DFT results

formula & space group & theory & mean atomic volume [Å³/atom] & experimental value \\
\hline
HgAg$_{2}$SiS$_{4}$ & Pmn2$_{1}$, No. 31 & HSE & 22.6 & - \\
marcasite FeS$_{2}$ & Pnnm, No. 58 & HSE03 & 13.6 & volume 13.61 Å³/atom (diffraction) \\
Y6In2N & Fm-3m & r2SCAN+D3(BJ)-ATM & 25.2 & - \\
InPbCsBrCl$_{5}$ & P1, No. 1 & SevenNet-l3i5 (machine-learned potential) & 39.5 & - \\
TiVSi$_{4}$ & F222, No. 22 & SevenNet-l3i5 (machine-learned potential) & 13.3 & - \\
In$_{3}$Pd$_{4}$Mg$_{2}$ & P$\bar{3}$m1, No. 164 & SevenNet-0 (machine-learned potential) & 18.0 & - \\
Hg$_{6}$CdSeTe$_{4}$S$_{2}$ & Cm, No. 8 & r²SCAN & 31.6 & - \\
LuSF & R$\bar{3}$m, No. 166 & HSE & 18.5 & volume 18.72 Å³/atom (diffraction) \\
IrNi$_{3}$Zr$_{2}$ & R$\bar{3}$m, No. 166 & PET-OMat-S (machine-learned potential) & 14.7 & - \\
BiSc$_{2}$Se & R3m, No. 160 & r²SCAN & 23.8 & - \\
Ni$_{2}$Co$_{5}$Rh & Pmmn, No. 59 & PET-OMat-S (machine-learned potential) & 11.3 & - \\
Sr$_{2}$GeF$_{8}$ & C2/m, No. 12 & r²SCAN & 14.8 & - \\
V6CuP & P3 & r²SCAN & 12.5 & - \\
TiVN & Cmmm & GGA-PBEsol & 11.2 & - \\
Hf4MoWPb2 & P4/mmm & r²SCAN & 20.3 & - \\
Zr$_{4}$C$_{2}$TeSe & P$\bar{6}$m2, No. 187 & GGA-PBEsol & 16.8 & - \\